Calculations on PbGe5 (space group P21) with DFT (PBEsol) yield a volume of 23 Å³/atom.
With DFT-LDA, we obtain for the (10-10) surface of 2H-SiC (space group P63mc) (10.7 Å film, hydrogen-capped) an ionization energy of 5.1 eV.
With DFT (PBE), we obtain for an atomically thin sheet of molybdite (molybdenum(VI) oxide) (2 monolayers) a computed smallest direct gap of 2.570 eV. When MoO3 (orthorhombic alpha-MoO3, Pnma) is measured, the smallest direct gap is 3.2 eV (nanostructure, diffuse reflectance spectroscopy).
With DFT (PBEsol), we obtain for a neutral lithium vacancy defect (VLi) in monoclinic Li₂CdSiO₄ (space group C2/m, no. 12) (biaxial ε_∥ = -2.4%, (001) plane in the ordered lattice's basis, cell size 24 atoms) (remark: doubtful: the moment doesn't fit the electron count, so bands are partly filled on this k-mesh) a net spin moment of the cell of 0.899 μB and a largest spin moment on one atom of 0.173 μB.